First-principles data

According to DFT-r2SCAN, boron nitride in F-43m, no. 216 has a cell volume per atom of 5.9 Å³ per atom. Measurements on it find a volume of 5.91 Å³/atom (diffraction).
According to r2SCAN+rVV10 with HSE06 band edges, a Hf(0001)/YF3(001) stack has an electron Schottky barrier of 3.11 eV.